{"compound": "Mo3B4", "space_group": "Immm", "method": "r²SCAN", "mass density [g/cm3]": 8.18, "atomisation energy per atom [eV/atom]": 6.38, "D(EF) [per eV per atom]": 0.42}
{"compound": "yttrium trifluoride (YF3)", "space_group": "P63/mmc, hexagonal", "method": "r²SCAN", "E_form [eV/atom]": -4.42, "experiment": "YF3 (Pnma): formation enthalpy -1718 kJ/mol (298.15 K, calorimetry)"}
{"compound": "ThIrCl", "space_group": "P4/nmm, tetragonal", "method": "r²SCAN+rVV10", "cell volume per atom [Å3/atom]": 23.0}
{"compound": "Ruddlesden-Popper Sr2MoO4", "method": "r²SCAN", "cell volume per atom [Å3/atom]": 14.2}
{"compound": "W3Mn3Be2B", "space_group": "P-62m", "method": "r²SCAN", "mass density [g/cm3]": 12.73, "signed distance to the hull of all other phases (positive above) [meV/atom]": 51, "atomisation energy per atom [eV/atom]": 5.44, "D(EF) [per eV per atom]": 0.11}
{"compound": "La2CI2", "space_group": "R-3m, rhombohedral", "method": "HSE", "calculated band gap Eg [eV]": 0.97}
{"compound": "EuVN2", "space_group": "R-3m", "method": "GGA-PBE", "E_form [eV/atom]": -0.95}
{"compound": "NO2", "space_group": "P-3m1", "method": "r²SCAN+rVV10", "total magnetic moment per atom [μB per atom]": 0.00}
{"compound": "CrGeSbO6", "space_group": "P42nm, tetragonal", "method": "PBEsol+DMFT at 600 K, paramagnetic", "largest DMFT instantaneous on-site magnetic moment (z component) [μ_B]": 3.08, "DMFT long-time local moment along one axis in the paramagnetic state, maximum over sites [μ_B]": 2.9, "PM-phase electronic gap within DMFT [eV]": 2.7}
{"compound": "BaAg2SiSe4", "space_group": "I-42m", "method": "r²SCAN+rVV10", "cell volume per atom [Å3/atom]": 25.7}
{"compound": "CsLu5Se8", "space_group": "C2/m, monoclinic", "method": "HSE", "calculated minimum vertical gap between the valence and conduction bands [eV]": 2.56}
{"compound": "YFeCoGe2", "space_group": "I-4m2, tetragonal", "method": "r²SCAN", "cell volume per atom [Å3/atom]": 16.4}
{"compound": "NaCa2GdTe4", "space_group": "I4/mmm", "method": "r²SCAN+rVV10", "mass density [g/cm3]": 5.08, "signed distance to the hull of all other phases (positive above) [meV/atom]": 18, "atomisation energy per atom [eV/atom]": 4.20}
{"compound": "potassium cesium antimonide (CsK2Sb)", "space_group": "Fm-3m, cubic", "method": "AFQMC on cohesion (with the RPA's size correction)", "AFQMC cohesive energy [eV/atom]": 1.85, "ratio of the correlation contribution to the total cohesive energy [%]": 57}
{"compound": "Cs2OsO4Br2", "space_group": "P1, triclinic", "method": "r²SCAN+rVV10", "mass density [g/cm3]": 4.22, "atomisation energy per atom [eV/atom]": 4.15}
{"compound": "Cu2O(SeO4)", "space_group": "C2/m", "method": "r²SCAN", "cell volume per atom [Å3/atom]": 12.8}
{"compound": "PbC6ClF", "space_group": "P1, triclinic", "method": "r²SCAN", "total magnetic moment per atom [μB per atom]": 0.00}
{"compound": "CsNiO2", "space_group": "C2/m, monoclinic", "method": "r²SCAN+U", "mass density [g/cm3]": 4.24}
{"compound": "Rb2Zn2W3O12", "space_group": "R3, rhombohedral", "method": "r²SCAN", "mass density [g/cm3]": 5.46, "signed distance to the hull of all other phases (positive above) [meV/atom]": 54, "atomisation energy per atom [eV/atom]": 5.46}
{"compound": "CaLaCoAlO6", "space_group": "R3, rhombohedral", "method": "r²SCAN+U", "largest local moment [μ_B]": 0.96, "μ0M [T]": 0.00, "min(E_non-FM) − EFM [meV per magnetic atom]": -2}
{"compound": "Sr2CuO2F2", "space_group": "I4/mmm", "method": "r²SCAN+rVV10", "cell volume per atom [Å3/atom]": 14.2}
{"compound": "CsBaZrF7", "space_group": "Cmcm, orthorhombic", "method": "r²SCAN", "E_form [eV/atom]": -3.93}
{"compound": "Pb3Se2Br2", "space_group": "C2/m, monoclinic", "method": "HSEsol", "cell volume per atom [Å3/atom]": 34.1}
{"compound": "Fe2VSi", "space_group": "Fm-3m, cubic", "method": "r²SCAN", "largest local moment [μ_B]": 1.45, "μ0M [T]": 0.00, "absolute DOS spin polarization at EF [%]": 0.0}